Calculations on orthorhombic Ca3O4Zn [Imm2, #44] with SCAN yield a cell volume per atom of 15.1 Å³/atom. Calculations on orthorhombic O4SnZr [Pmn21, #31] with CHGNet 0.3.0 (machine-learned potential) yield a cell volume per atom of 13.0 Å³/atom. With PET-MAD-S 1.6 (machine-learned potential), we obtain for orthorhombic cadmium indium telluride (CdIn2Te4) [Ama2, #40] a cell volume per atom of 36.3 Å³/atom. As measured, CdIn2Te4 (I-4) has a volume of 34.10 Å³/atom (diffraction). Calculations on orthorhombic MoN2W [Pmm2, #25] with DFT-LDA yield a cell volume per atom of 9.8 Å³/atom.